How well do first-principles methods describe Pr3Co13B2 (P6/mmm)?

### Lattice constant c
| source | value | notes |
|---|---|---|
| measured | 10.685 Å | - |
| measured | 10.853 Å | 298 K |
| PBE | 10.73 Å | calculated |

### Lattice constant a
| source | value | notes |
|---|---|---|
| measured | 5.067 Å | 298 K |
| PBE | 5.093 Å | calculated |